[HSE06] Ba3MgO4 [Amm2]: theoretical minimum direct band gap = 2.81 eV
[HSE06] β-Y2Si2O7 [C2/m]: theoretical minimum direct band gap = 6.60 eV
[r2SCAN] beta-Ge₃N₄: theoretical minimum direct band gap = 2.67 eV
[HSE06] NbV₃O₈ [Cmmm, No. 65]: theoretical minimum direct band gap = 1.59 eV, ρ = 5.02 g cm⁻³, E_hull (compound itself excluded from the hull) = 36 meV/atom
[HSE06] CrTaO₄ [I4₁md, No. 109]: theoretical minimum direct band gap = 4.04 eV; vs experimental value: CrTaO4 (alloy, P42/mnm): band gap 2.82 eV (UV-vis diffuse reflectance)
[HSE06] NaSr₂AlP₃ [C2/m, No. 12]: theoretical minimum direct band gap = 0.98 eV
[HSE06] InGeSe [R3̄m, No. 166]: theoretical minimum direct band gap = 0.75 eV
[HSE06] Hg2SnSe4 [I-4]: theoretical minimum direct band gap = 1.01 eV